First-principles data

Within r2SCAN, the ordered Cd0.8Zn0.2S (530) surface (Cmc21) is found to have a surface energy per unit area of 0.4 J/m². Within r2SCAN's bands fitted to HSE06's (with spin-orbit coupling), CsSO2F (Pnma) is found to have a HSE06 band gap of the underlying bands, including spin–orbit coupling of 6.48 eV. Within HSE06+D3, zinc-blende indium monophosphide (F-43m) is found to have a volume of 25 Å^3/atom. Experiment gives it a volume of 25.27 Å³/atom (diffraction). the kagome-staircase nickel orthovanadate (110) surface was studied in r2SCAN, where its ionization potential (IP) equals 7.2 eV. Within r2SCAN, the Sr2PdAl2 (110) surface (C2/c) is found to have a surface energy per unit area of 0.7 J/m². Mg4NiIn (Immm) was studied in the RPA on formation and cohesion (on r2SCAN's orbitals) (remark: from fcc In), where its formation energy in the random phase approximation equals -0.12 eV/atom. Within HSE06, Li3AuS2 (Ibam) is found to have a ΔE_f of -1.1 eV/atom. Nd3ZnO (Cmcm) was studied in r2SCAN, for the best-conducting or the mean polarisation (remark: above a zero of ε1 at 0.66 eV that is too damped to count), where its energy of the lowest-lying plasmon mode for the most conducting or the mean polarization equals 12.34 eV.